Calculated properties

When L10 AuCu [P4/mmm] is calculated with rev-vdW-DF2, the cell volume per atom is 14.7 A^3/atom. In the lab, it shows a volume of 14.39 Å³/atom (diffraction).

We ran evGW0@r²SCAN on Ag2 Ba1 F2 Pb1 Te2 [P4mm] and found that its calculated E_g is 1.69 eV.

When NbSi2O6 [P-31m] is calculated with r2SCAN, the unit cell dimension a is 4.630 angstrom, the c is 4.433 angstrom, the crystal density is 4.944 g/cm3, the mean NN distance is 1.811 angstrom, the smallest first-neighbour distance of niobium is 2.073 angstrom and the distance from niobium to the furthest atom in its first coordination sphere is 2.073 angstrom.

When MnFeRhGe [F-43m] (-1.6% biaxial strain in the (111) plane) is calculated with LDA, the net spin moment is 1.01 μB/atom.